DFT results

W6NbTa (010) in Imm2, film 4.5 angstroms in thickness / r²SCAN / work function φ 4.65 eV
RuMn4W in F-43m, Ti on the W site (Ti_W), 1-in-4 replacement / BLYP (remark: doubtful: it includes the strain energy of another functional's geometry) / energy of substitution -0.63 eV
Rh2MnSc in Fm-3m / PBEsol+SOC / computed bandgap 0.00 eV
Mg2Pb3S4Se in R-3m, (11-20) surface, 4.0 Å film / HSE / IP 5.78 eV
Al2CO in P-4m2, neutral O vacancy, 32-atom cell, from the pure elements / r2SCAN+D3(BJ)-ATM / E_form 6.68 eV
BiIn in P4/nmm / r²SCAN / mean density of states in a window of roughly ±0.4 eV centred on EF 0.312 states/eV per atom
CuTe2Se2 in C2/c / GGA-PBEsol / lattice parameter a 11.31 Å / cell parameter along the b axis 5.189 Å / length of lattice vector c 8.594 Å / mass per unit volume 6.278 g cm⁻³ / mean distance to the closest neighbouring atom 2.443 Å / lattice parameter β (conventional cell) 90.40 deg
PtRh5 (110) in P4/mmm, film 3.8 angstroms in thickness / GGA-PBEsol / surface energy γ 2.68 J/m2
CrTa3 (110) in P4/mmm, film 4.5 angstroms in thickness / PET-OMat-S (machine-learned potential) / surface energy γ 2.28 J/m2
scheelite NbYO4 / HSE12 / computed widest band gap in the vicinity of the Fermi level 6.062 eV / computed E_gap (HOMO-LUMO) 6.062 eV; vs experimental value: NbYO4 (monoclinic fergusonite, C2/c): band gap = 4.56 eV (powder, 300 K, diffuse reflectance)
Ga3PAs2 in Pm, neutral vacant As site (Va_As) (site 3 of 4), supercell size: 24 atoms, reference: pure elements / HSE (remark: doubtful: it includes the strain energy of another functional's geometry) / E_form 3.49 eV
PtV11 (001) in Immm, film 6.2 angstroms in thickness / r2SCAN+SOC (remark: doubtful: it includes the strain energy of another functional's geometry) / surface energy γ 3.15 J/m2
RbCsH2Cl4 (100) in I422, film 10.7 angstroms in thickness / DFT-LDA / IP 7.06 eV
GaLiO2 in I-42d, neutral vacant O site (Va_O), supercell size: 32 atoms, reference: pure elements / MACE-MPA-0+D3(BJ) (machine-learned potential) / E_form 4.78 eV
Ru5Mo2W in Fmm2, neutral Ru-on-W antisite defect (Ru_W), 32-atom supercell / rev-vdW-DF2 / mean density of states in a window of roughly ±0.4 eV centred on EF 0.892 states/eV per atom
WSTe in P63mc, sheet, 4 layers / rev-vdW-DF2 / mean distance to the closest neighbouring atom 2.534 Å / thickness between the outermost atoms 23.24 Å / average interlayer distance d 6.612 Å
W2SeTe3 in P-3m1, As substituting for Se, 1 in 8 / rVV10 (remark: doubtful) / energy of substitution 1.23 eV
ZnAcAsO (100) in P4/nmm, film 6.2 angstroms in thickness / GGA-PBEsol / surface energy γ 0.95 J/m2
AlW2 (11-20) in P-3m1, film 11.1 angstroms in thickness / GGA-PBEsol / mean density of states in a window of roughly ±0.2 eV centred on EF 0.602 states/eV per atom
RhTiSi (100) in Pnma, film 12.4 angstroms in thickness / rev-vdW-DF2 (remark: doubtful: it includes the strain energy of another functional's geometry) / surface energy γ 2.65 J/m2
Al2AsSb in I-42d, Ga on the Al site (Ga_Al), 1-in-20 replacement / GGA-PBEsol / computed widest band gap in the vicinity of the Fermi level 1.164 eV / computed E_gap (HOMO-LUMO) 1.164 eV
AlInSe3 in R3m / DFT-LDA / lowest zone-center optical phonon frequency (negative if imaginary) 35.88 1/cm
V2WTaS8 in P-6m2, P on the S site (P_S) (site 4 of 4), 1-in-24 replacement / rVV10 / energy of substitution 1.79 eV
Ga3In5Ba2 in C222, Cd on the In site (Cd_In) (site 2 of 4), 1-in-15 replacement / HSE / mean density of states in a window of roughly ±0.4 eV centred on EF 0.247 states/eV per atom
Zr2YN3 in I4/mmm, P on the N site (P_N) (next to 1 Y and 5 Zr), 1-in-15 replacement / HSE / mean density of states in a window of roughly ±0.4 eV centred on EF 0.208 states/eV per atom
Ti2CoS4 in C2/m / GGA-PBEsol / atomic volume 14.8 Å^3/atom
CdCN2 in R-3m / DFT-LDA / computed widest band gap in the vicinity of the Fermi level 2.226 eV / computed E_gap (HOMO-LUMO) 2.226 eV
Ga6AsP5 in R3 / r²SCAN / lattice parameter a 6.694 Å / length of lattice vector c 19.13 Å / mass per unit volume 4.350 g cm⁻³ / mean distance to the closest neighbouring atom 2.364 Å / mean nearest-neighbour (NN) distance of gallium for a coordination number of 4 2.375 Å
MoZnF6 in C2/m / HSE03 / maximum local spin moment 1.748 μ_B
L12 InAg3, Pd on the Ag site (Pd_Ag), 1-in-24 replacement / GGA-PBEsol (remark: doubtful) / mean density of states in a window of roughly ±0.4 eV centred on EF 0.321 states/eV per atom
Hg3CdTe4 in P-4m2, Zn on the Hg site (Zn_Hg) (site 2 of 2), 1-in-12 replacement / r2SCAN+SOC (remark: doubtful: it includes the strain energy of another functional's geometry) / energy of substitution -0.57 eV
Ag2Au3 (110) in P4/m, film 4.5 angstroms in thickness / PET-OMAD-S (machine-learned potential) / surface energy γ 1.27 J/m2